Computed values

| compound | symmetry | case | functional | remark | result | experimental value |
|---|---|---|---|---|---|---|
| WSeTe | P-6m2, hexagonal | - | HSE06@PBE | - | calculated smallest direct gap 1.069 eV | - |
| lithium barium hydride | Pm-3m, cubic | - | DFT-r2SCAN | - | volume 13 Å³/atom | - |
| lanthanum scandate | C2/m, monoclinic | -1.5% isotropic strain within the (100) plane | DFT-r2SCAN | - | volume 16 Å³/atom | unstrained LaScO3 (Pnma): volume 13.31 Å³/atom (diffraction) |
| Mo3ReS4Se4 | Pm | +2.4% biaxial strain in the (001) plane | TPSS | - | density of states within about 0.4 eV of the Fermi level 0.278 states/eV per atom | - |
| baddeleyite-type hafnium oxide | - | - | DFT-PBE | - | energy relative to the fluorite structure -80.35 meV/atom | - |
| CdZnTe$_{2}$ | R3m, rhombohedral | -3.6% isotropic strain within the (0001) plane | WC | - | mean electron mass 0.05 m_e | - |
| CuAlAsBr | I212121 | +0.8% biaxial strain in the (001) plane | PET-OMAD-S (machine-learned potential) | - | volume 23 Å³/atom | - |
| In$_{2}$Ga$_{3}$P$_{5}$ | I-4m2, tetragonal | - | DFT-PBEsol | - | hole mass (harmonic mean over directions) 0.163 m_e | - |
| Li$_{2}$NiW$_{2}$O$_{8}$ | P-1, triclinic | -0.5% isotropic strain within the (010) plane | DFT-PBEsol | - | calculated band gap 0.7 eV | - |
| HfTiO4 | I-4m2 | - | DFT-PBEsol | - | calculated smallest direct gap 2.514 eV | - |
| ZrPtS$_{2}$Se$_{2}$ | - | nanosheet, uniaxial strain of +0.75% in the sheet plane, transverse to the shortest primitive vector | HSE06@PBE | doubtful | ionization energy 5.8 eV | - |
| In$_{3}$GaAs$_{4}$ | R3m, rhombohedral | - | DFT-PBEsol | - | volume 27 Å³/atom | - |
| Ti$_{2}$HfCN$_{2}$ | P3m1, trigonal | under uniaxial strain of +1% in the [0001] direction | DFT-PBE | - | lattice constant a 3.102 Å; lattice constant c 15.28 Å; density 8.195 g/cm³; mean distance to the nearest neighbour 2.178 Å; shortest distance from Ti to its first shell of neighbours 2.148 Å; longest distance from Ti to its first shell of neighbours 2.223 Å | - |
| Na$_{2}$CaCrF$_{7}$ | Ima2, orthorhombic | - | DFT-r2SCAN | - | net moment 0.3 μB/atom | - |
| ReMoS$_{2}$Se$_{2}$ | P3m1, trigonal | - | PBE+D3(BJ) | - | density 7.717 g/cm³; mean distance to the nearest neighbour 2.450 Å; lattice constant a 3.177 Å; lattice constant c 24.82 Å; mean distance from the Re site to its 6 nearest neighbours 2.499 Å | - |
| Hg4SSeTe2 | #111 | - | DFT-r2SCAN | - | volume 32 Å³/atom | - |
| Zn$_{2}$SSe | Pmn2$_{1}$, orthorhombic | - | Stillinger-Weber (force field) | - | volume 21 Å³/atom | - |
| NbZrSi2O8 | I-4m2 | +3% biaxial strain in the (110) plane | PET-OMAD-S (machine-learned potential) | - | energy relative to the unstrained cell 17.25 meV/atom; mean in-plane stress, positive in tension 8.363 GPa | - |
| Li2Au | I4/mcm | - | PET-MAD-S 1.6 (machine-learned potential) | - | volume 18 Å³/atom | - |
| AlV | P-6m2, hexagonal | - | DFT-PBEsol | - | volume 14 Å³/atom | - |
| InBi | P63mc | - | DFT-PBE | doubtful | density of states within about 0.2 eV of the Fermi level 0.046 states/eV per atom | - |
| Bi$_{3}$Sb$_{5}$ | Cm, monoclinic | Cm ordering, 58% unlike pairs | DFT-PBE | - | energy relative to the R3m order 4.545 meV/atom | - |
| cadmium | R-3m, rhombohedral | - | optB88-vdW | - | volume 22 Å³/atom | Cd (P63/mmc): volume 21.59 Å³/atom (diffraction) |
| Ta$_{2}$IrCo$_{5}$ | Amm2, orthorhombic | -1.2% isotropic strain within the (010) plane | DFT-PBEsol | - | longest distance from Ta to its first shell of neighbours 2.656 Å; strain normal to the (010) plane 1.000 % | - |
| Nb3WC2 | Cm | - | DFT-PBE | - | calculated band gap 0.0 eV | - |
| PdCu3InBi | P-6m2 | at 4 GPa | DFT-r2SCAN | - | lattice constant a 4.537 Å; lattice constant c 5.532 Å; density 10.45 g/cm³; mean distance to the nearest neighbour 2.594 Å; shortest distance from Bi to its first shell of neighbours 2.619 Å; longest distance from Bi to its first shell of neighbours 3.016 Å | - |
| Fe2PdZn | P4/mmm | - | DFT-r2SCAN | not the ground state | largest spin moment on one atom 3.067 μB | - |
| InSc2N3 | P-3m1 | on the lattice of YSc2N3 | DFT-PBEsol | - | calculated smallest direct gap 1.988 eV | - |
| BiInS2Te | Imm2 | at 4 GPa | DFT-PBE | - | volume 28 Å³/atom | - |
| molybdenum phosphide | F-43m, cubic | - | DFT-PBE | - | energy of formation 0.2 eV/atom | - |
| B3 magnesium telluride | - | - | SCAN | without LO-TO splitting | top optical phonon 241 cm-1 | MgTe (phase not stated): zone-centre TO phonon 235 cm⁻¹ (300 K, Raman spectroscopy) |
| MoSi$_{2}$C$_{3}$ | P3m1, trigonal | - | rev-vdW-DF2 | doubtful: it includes the strain energy of another functional's geometry | energy of formation 0.1 eV/atom | - |